In experiments on unstrained InMnNi2 (Fm-3m), the ordered moment is 3.7 μB (for Mn, 15 K, XMCD). optB86b-vdW predicts that InMnNi₂ (Fm-3m) (-1.6% biaxial strain parallel to (001)) has a density of states within about 0.2 eV of the Fermi energy of 0.706 states/eV per atom, an average band velocity magnitude at E_F of 4.387 10⁵ m/s, a spin polarisation in the vicinity of the Fermi level of -35.34 % and a max. atomic spin moment m_s of 3.506 Bohr magnetons.
DFT-PBE gives Nb₂HfN₃ (P-3m1) (at the lattice parameters of HfZr₂N₃) a density of states within about 0.2 eV of the Fermi energy of 0.459 states/eV per atom.